Simulation summary

HSEsol run on Ga₂InYN₄ in No. 8 finished: theoretical VBM–CBM gap = 1.52 eV
r2SCAN+D4 run on InBSb₂ in No. 160, at p = 4.5 GPa finished: near-Fermi-level density of states (DOS, window half-width ≈ 0.2 eV) = 0.188 states/eV per atom, average electron speed at the Fermi level = 4.525 10⁵ m/s
PBEsol run on AlCu in No. 166 finished: atomic volume = 13.4 A^3/atom [expt.: AlCu (C2/m): volume = 14.03 Å³/atom (diffraction)]
PET-OMAD-S (machine-learned potential) run on ZrSi₃C₂Ge₂ in No. 35 (remark: without LO-TO splitting) finished: highest-frequency Γ mode without LO–TO splitting = 765 cm⁻¹
WC run on Al₂GaAs₂Sb in No. 8 (remark: doubtful: it includes the strain energy of another functional's geometry) finished: ΔEf = -0.29 eV per atom
PET-MAD-S 1.6 (machine-learned potential) run on C15 NbCo2 in Fd-3m, +2% biaxial strain in the (001) plane finished: atomic volume = 12.6 A^3/atom [expt.: unstrained NbCo2 (Fd-3m): volume = 12.95 Å³/atom (diffraction)]
LDA run on CrO₃ in No. 40, ε_[001] = -1.5%, uniaxial finished: elastic strain energy = 0.168 meV atom⁻¹, applied uniaxial stress (σ > 0 for tension) = -0.233 GPa
r2SCAN run on YInAlGaO6 in R3, -0.5% biaxial strain in the (0001) plane finished: CBM effective mass = 0.36 m₀
PET-OMat-S (machine-learned potential) run on HgPbTe₂ in No. 166, at p = 2 GPa finished: atomic volume = 30.8 A^3/atom
PBE run on wurtzite GaP, ε_[112̄0] = +1.2%, uniaxial finished: a = 3.884 Å, c = 6.385 Å, ρ = 3.980 g/cc, mean nearest-neighbour distance = 2.382 Å, d_min(P–first shell) = 2.382 Å, maximum first-shell bond length around phosphorus = 2.393 Å [expt.: GaP (P63mc): a = 3.842, c = 6.335 Å (nanostructure, synchrotron X-ray diffraction); unstrained GaP (zinc-blende, F-43m): density = 4.129 g/cm³ (X-ray density from lattice constant)]
LDA run on MnTe in Fm-3m, spins ferromagnetic finished: theoretical VBM–CBM gap = 0.00 eV [expt.: MnTe (hexagonal, P63/mmc): optical gap = 1.25 eV (300 K, optical absorption and reflection)]
SCAN run on GaIn₃Br₃ in No. 221 finished: near-Fermi-level density of states (DOS, window half-width ≈ 0.2 eV) = 0.262 states/eV per atom
GW (G₀W₀@PBE) run on WSTe in No. 164, -0.75% (0001) biaxial strain finished: theoretical VBM–CBM gap = 0.74 eV
PBEsol run on Hg₂SSe in No. 156 (remark: doubtful) finished: Voigt–Reuss–Hill shear modulus = 14.04 GPa, Hill-averaged Young's modulus = 38.81 GPa, stiffness matrix element C11 = 74.03 GPa, stiffness matrix element C12 = 48.91 GPa, stiffness matrix element C13 = 39.60 GPa, stiffness matrix element C33 = 87.93 GPa
r2SCAN run on Pb₃ZnMn₂Sr₂ in No. 107 finished: total density of states (TDOS) at EF = 0.612 states/eV per atom, spin polarization near EF = -21.62 %, largest on-site spin moment = 3.804 μB
GFN1-xTB (tight binding) run on In2GaAl3P6 in Cm finished: K0 = 70 GPa
LDA run on HgZn2Pb in F-43m finished: atomic volume = 20.5 A^3/atom
RPBE run on B2 FeCo in No. 221 (remark: doubtful) finished: average electron speed at the Fermi level = 3.772 10⁵ m/s
HSE06 run on In₂MgSiO₆ in No. 187 finished: theoretical direct gap Eg,dir = 1.802 eV
SevenNet-l3i5 (machine-learned potential) run on δ2-MoN, -0.8% (112̄0) biaxial strain finished: atomic volume = 10.1 A^3/atom [expt.: unstrained MoN (P63mc): volume = 10.01 Å³/atom (diffraction)]
PET-MAD-S 1.6 (machine-learned potential) run on Pb₅S₃Te₂ in No. 139, +0.75% (110) biaxial strain finished: elastic strain energy = 1.248 meV atom⁻¹, half-trace of the in-plane stress tensor (compression negative) = 0.873 GPa
r2SCAN run on Li₃AsO₄ in No. 139, lattice parameters set to Li₃TaO₄ values finished: theoretical direct gap Eg,dir = 2.305 eV
RPBE run on GeSb₂Se₂Te₂, isolated sheet, under an in-plane biaxial strain of +0.75% finished: theoretical VBM–CBM gap = 0.45 eV
PBE run on PbIn in No. 221, lattice parameters set to LiPb values finished: near-Fermi-level density of states (DOS, window half-width ≈ 0.2 eV) = 0.468 states/eV per atom, average electron speed at the Fermi level = 14.03 10⁵ m/s, stiffness matrix element C11 = 111.2 GPa, stiffness matrix element C12 = 132.0 GPa, stiffness matrix element C44 = 38.83 GPa